When Sn6CuLa2 in Amm2 (biaxial ε_∥ = +1%, (001) plane) is calculated with PET-OMAD-S (machine-learned potential), the energy difference ΔE with respect to the unstrained lattice is 1.823 meV atom⁻¹ and the direction-averaged in-plane stress σ_ip (positive for tension) is 1.054 GPa.
When Cs5AuAs2 in R-3m is calculated with GW (G0W0@HSE06), the calculated smallest direct gap is 2.132 eV.
When MgLiP in P4/nmm is calculated with LDA, the calculated band gap E_g is 0.00 eV. Experiment gives MgLiP (F-43m) a band gap of 2.43 eV (optical).
When GaHg3Sr4 in Pmm2 is calculated with PET-MAD-S 1.6 (machine-learned potential), the G_Hill is 12.84 GPa, the Hill-averaged Young's modulus is 33.74 GPa, the Voigt-Reuss-Hill Poisson ratio ν_VRH is 0.314, the longitudinal sound velocity v_l (polycrystalline) is 2.715 km/s, the speed of sound (shear waves, polycrystal) is 1.413 km/s and the θ_D from the mean sound velocity is 146.8 K.
When CuMo2Ti3 in P4/mmm is calculated with r²SCAN, the atomic volume is 15.3 Å³/atom.
We ran PBEsol on ordered Sn0.5Ge0.4375Si0.0625 in P3m1 (biaxial ε_∥ = +1.5%, (11-20) plane) and found that its average DOS within approximately ±0.4 eV of the Fermi level is 0.169 states/eV per atom, its energy difference ΔE with respect to the unstrained lattice is 3.522 meV atom⁻¹ and its direction-averaged in-plane stress σ_ip (positive for tension) is 1.446 GPa.
We ran MS2 on TiZrTa2Si4 in Pm (remark: doubtful: it includes the strain energy of another functional's geometry) and found that its ΔE_f is -0.53 eV/atom.
We ran HSE06 on WTaSi3C5 in P3m1 and found that its average DOS within approximately ±0.2 eV of the Fermi level is 0.140 states/eV per atom.
We ran r²SCAN on Zn2TaTi3C2 in P3m1 and found that its atomic volume is 13.8 Å³/atom.
We ran AM05 on post-aragonite calcium carbonate in Pmmn (remark: doubtful) and found that its harmonic mean of the directional hole effective masses is 1.394 m₀.
When arsenic(III) sulfide in P2_1/m is calculated with DD-r²SCANH, the calculated smallest direct gap is 1.286 eV. In the lab, As2S3 (phase not stated) shows a smallest direct gap of 2.9 eV (single crystal, 10 K, strong direct-transition edge, optical absorption).
When NiTiGe in P-6m2 is calculated with HSE06, the bulk modulus B is 172 GPa.
We ran HSE06 on M'-lutetium tantalate in P2/c (biaxial ε_∥ = +2%, (100) plane) and found that its calculated smallest direct gap is 6.047 eV.
When La4NiPt3Sn2 in Cm (+2% biaxial strain in the (010) plane) is calculated with PBEsol, the atomic volume is 24.1 Å³/atom.
When ordered HfS0.2Se1.8 in P3m1 is calculated with r²SCAN+D3(BJ), the harmonic mean of the directional hole effective masses is 0.292 m₀, the G_Hill is 24.77 GPa, the Hill-averaged Young's modulus is 60.08 GPa, the elastic stiffness constant C11 is 128.6 GPa and the elastic stiffness constant C12 is 24.85 GPa.
We ran GAM on Zn3STe2 in P3m1 and found that its calculated smallest direct gap is 0.432 eV.